Computed values

Compound; Space group; Functional; Result; expt.
tetragonal KMgAlH6; I4/mmm; r2SCAN; theoretical energy band gap 2.19 eV; -
Ba2AlRuO6; P-3m1; r2SCAN; "ρ 6.31 g/cc; energy above the convex hull of competing phases -19 meV atom⁻¹; cohesive energy 5.66 eV atom⁻¹"; -
hexagonal Ac6CoPd2; P-62m; PBEsol; formation energy -0.26 eV atom⁻¹; -
cubic NaBaH3; Pm-3m; r2SCAN; theoretical energy band gap 2.72 eV; -
orthorhombic Ti2O3(SO4); Pna21; the Bethe-Salpeter equation (on r2SCAN's bands); "E_b^BSE (lowest singlet exciton) 1.523 eV; energy of the first bright exciton relative to the lowest singlet exciton 6 meV; splitting between the lowest singlet and the first non-dark singlet 0.000 meV; total oscillator strength of the lowest bright exciton 1.94 per nm³; oscillator strength of the first bright exciton along its strongest polarization direction 5.8 per nm³; energy of the lowest singlet exciton relative to the lowest triplet 145.6 meV"; -
tetragonal UOs2BeSi; P4/nmm; r2SCAN; formation energy -0.42 eV atom⁻¹; -
Rb3BO3; P-1; PBE; net spin moment 0.00 μ_B/atom; -
3R-CuAlO2; -; r2SCAN+U; formation energy -2.36 eV atom⁻¹; -
Ba13Ir2Cd4; Immm; r2SCAN; "maximum atomic magnetic moment μ_max 0.23 μB; μ_0M_s 0.04 T; magnetic energy difference ΔE = E_other − E_FM (lowest-energy other order) 295 meV per magnetic atom"; -
Na2NiO2; Cmc21; PBE; mean atomic volume 12.2 Å³/atom; volume = 11.84 Å³/atom (diffraction)
CaGe(BO3)2; R-3; AFQMC on cohesion (with the RPA's size correction); "E_coh (AFQMC) 6.08 eV atom⁻¹; ratio of the correlation contribution to the total cohesive energy 31 %"; -
tetragonal Tl2TeBr6; I4/m; rev-vdW-DF2; "ρ 5.70 g/cc; energy above the convex hull of competing phases -45 meV atom⁻¹"; -